Task: estimate the BEEF-vdW result for the (010) surface of V9Ir in C2/m (8.4 Å film) (remark: doubtful: it includes the strain energy of another functional's geometry).
Answer: surface energy 2.7 J/m²

Task: estimate the PBEsol result for HfSnS3Te in #156 (remark: doubtful).
Answer: density of states within about 0.4 eV of the Fermi energy 0.276 states/eV per atom

Q: What does rev-vdW-DF2 give for SnV2S6 in #12?
A: The average volume per atom is 19 A^3/atom.

Q: What does PBEsol give for Pt8Sn in #139?
A: The calculated VBM–CBM gap is 0.0 eV.

Q: What does r2SCAN give for Fe_Pt in L12 Pt3Ag (1/24 substitution)?
A: The ΔE_sub is -0.4 eV.

Q: What does LDA give for chalcopyrite LiAlTe2(1 1 0) surface (20.2-Å-thick slab)?
A: The VBM depth below vacuum is 5.9 eV.

Q: What does HSE06 give for V2MoCr(1 1 0) surface in #123 (8.4-Å-thick slab) (remark: doubtful: it includes the strain energy of another functional's geometry)?
A: The surface energy is 3.0 J/m².

Task: estimate the HSE03+SOC result for W2GeSi3(0 0 1) surface in #11 (7.9-Å-thick slab) (remark: doubtful: it includes the strain energy of another functional's geometry).
Answer: surface energy 2.5 J/m²

Task: estimate the r2SCAN+D3(BJ)-ATM result for CsRbZn2P2(11-20) surface in #164 (8.1-Å-thick slab).
Answer: surface energy 0.5 J/m²

Q: What does PBEsol give for I_Cl in a sheet of OsO2Cl2 (1/8 substitution) (remark: doubtful)?
A: The E_vac − EF is 6.9 eV.

Task: estimate the r2SCAN result for Li2WO4 in R-3.
Answer: average volume per atom 13 A^3/atom
Experimentally, it has a volume of 13.61 Å³/atom (diffraction).

Task: estimate the HSE06 result for AuBiTe(0 0 1) surface in #198 (13.8-Å-thick slab).
Answer: calculated VBM–CBM gap 0.0 eV

Q: What does HSE06 give for Sr3CuSn3 in #2?
A: The density of states within about 0.4 eV of the Fermi energy is 0.262 states/eV per atom.

Task: estimate the r2SCAN result for V_Sn^× (site 2 of 6) in Sn3Ge3Si in #44 (28-atom cell, μi = μi(pure element)) (remark: doubtful: a label or description may not fit the structure that was computed).
Answer: E_f 2.1 eV

Task: estimate the LDA result for Zr3HfTi2GeSi2 in #38.
Answer: density of states within about 0.4 eV of the Fermi energy 0.763 states/eV per atom

Q: What does PBEsol give for α-TeO2 in P41212?
A: The a-axis lattice constant is 4.812 Å, the lattice constant c is 7.455 Å, the density is 6.140 g/cm³ and the average nearest-neighbor distance around Te (CN = 4) is 2.013 Å.
In experiments on it, a = 4.79 Å (α (paratellurite), single crystal) and the density is 5.99 g/cm³ (paratellurite, 298 K).

Task: estimate the PBEsol result for La4Zn4Al3In in Pm.
Answer: polycrystalline longitudinal sound velocity 4.239 km/s, polycrystalline transverse sound velocity 2.516 km/s and Debye temperature from elastic wave velocities 292.7 K

Q: What does HISS give for Ag2GaBS4(1 0 0) surface in #82 (5.5-Å-thick slab) (remark: doubtful: it includes the strain energy of another functional's geometry)?
A: The surface energy is 0.5 J/m².

Q: What does r2SCAN+SOC give for Sc3PtGa5(10-10) surface in #189 (5.7-Å-thick slab)?
A: The E_vac − EF is 3.9 eV.

Task: estimate the r2SCAN result for SiO2 in #1 (remark: doubtful).
Answer: reciprocal of the direction-averaged inverse hole effective mass 4.684 m_0

Q: What does HSEsol give for Mo_Cu in 3R β-CuCNS in #160 (1/8 substitution) (remark: doubtful: the run may have ended in a false, metastable or unconverged electronic or spin state)?
A: The calculated largest gap near EF is 0.691 eV and the calculated energy gap between occupied and unoccupied states is 0.000 eV.
In experiments on CuCNS (β, R3m), the optical gap is 3.6 eV (p-type, absorption edge at 345 nm, diffuse reflectance).

Task: estimate the r2SCAN result for the (100) surface of Cd2SSe in Pmmn (5.8 Å film).
Answer: calculated VBM–CBM gap 0.0 eV

Task: estimate the TASK result for Pb3TiSn2O9 in #156.
Answer: calculated largest gap near EF 3.670 eV and calculated energy gap between occupied and unoccupied states 3.670 eV

Task: estimate the r2SCAN result for Mg3Mn2SnBr18 in P-1.
Answer: density 4.434 g/cm³, average distance from each atom to its closest neighbor 2.544 Å, a-axis lattice constant 6.992 Å, unit cell dimension b 9.568 Å, lattice constant c 11.29 Å and average nearest-neighbor distance around Sn (CN = 6) 2.629 Å

Task: estimate the HSE06 result for Ta_V in MgVO3 in #63 (1/6 substitution).
Answer: calculated energy gap between occupied and unoccupied states 1.105 eV, total spin magnetic moment of the cell 4 Bohr magnetons and highest spin moment of any atom 1.025 Bohr magnetons

Q: What does r2SCAN give for V_Co^× (next to 6 Co, 1 Cu and 7 Ti) in Ti3Co4Cu in #166 (32-atom cell, μi = μi(pure element))?
A: The E_f is 1.1 eV.

Q: What does r2SCAN give for V_Sb^× in Zr5RuSb3 in #193 (36 atoms/cell)?
A: The average outward relaxation of the first-neighbor shell around the defect is -0.022 Å and the largest displacement of a host atom is 0.226 Å.

Q: What does WC give for Mg3Bi2(0001) surface in #167 (17.2-Å-thick slab)?
A: The VBM depth below vacuum is 5.0 eV.

Q: What does BLYP give for Cu3Au-type NbIr3?
A: The calculated VBM–CBM gap is 0.0 eV.

Q: What does DSH give for orthorhombic perovskite LaGaO3?
A: The calculated largest gap near EF is 6.589 eV and the calculated energy gap between occupied and unoccupied states is 6.589 eV.
Experiment gives LaGaO3 (Pnma) a band gap of 4.4 eV (orthorhombic perovskite).

Q: What does PBEsol give for Ca_Na in NaLiBa2H6 in #123 (1/4 substitution)?
A: The calculated largest gap near EF is 1.936 eV and the calculated energy gap between occupied and unoccupied states is 0.000 eV.

Task: estimate the HSE06 result for BeZn3TeS3 in #160.
Answer: CBM effective mass 0.27 m_0